MnFePtNi5 (P4/mmm, No. 123), -2% isotropic strain within the (100) plane / optB88-vdW / magnetic moment 1.20 μB/atom
NiPd (R-3m, No. 166), lattice fixed to that of NiFe / LDA (VWN) / magnetic moment 0.43 μB/atom
MnFeNi2 (C2/m), -1% uniaxial strain along [100] / AM05 (remark: not the ground state) / magnetic moment 1.37 μB/atom
Li3RuCo2O6 (C2/m, No. 12) / PBE+U / magnetic moment 0.00 μB/atom
CoPd (R-3m, No. 166) / LDA / magnetic moment 1.09 μB/atom [experiment: CoPd (alloy, Fm-3m): saturation moment per atom 1.165 μB (magnetic induction)]
corundum V2O3 (R-3c), at 15 GPa / rSCAN / magnetic moment 0.46 μB/atom
CuPbF6 (P-1, No. 2) / GGA-PBEsol / magnetic moment 0.12 μB/atom
TiRuO4 (P21/c, No. 14), 10 GPa / GGA-PBEsol / magnetic moment 0.07 μB/atom
CuRh2O4 (Fd-3m) / GGA-PBE / magnetic moment 0.07 μB/atom
LiCrS2 (P-3m1, No. 164) / LDA / magnetic moment 0.75 μB/atom
ordered K0.5Na0.5CrSe2 (C2/m, No. 12), spins antiparallel between neighbouring (100) planes / optB86b-vdW+U / magnetic moment 0.00 μB/atom
MgCd2NiO4 (P3m1, No. 156) / r²SCAN / magnetic moment 0.26 μB/atom
NaMn7O7F (P3m1, No. 156), +1.6% uniaxial strain parallel to [0001] / r²SCAN (remark: not the ground state) / magnetic moment 2.19 μB/atom
MnFePd (I4mm, No. 107), sheared by +3.6% between the [001] and [100] axes / GGA-PBE / magnetic moment 0.00 μB/atom
ScTiCu2 (P4/mmm, No. 123), -1.2% isotropic strain within the (001) plane / GGA-PBEsol / magnetic moment 0.14 μB/atom
EuVO2S (P4/mmm, No. 123) / GGA-PBEsol / magnetic moment 1.45 μB/atom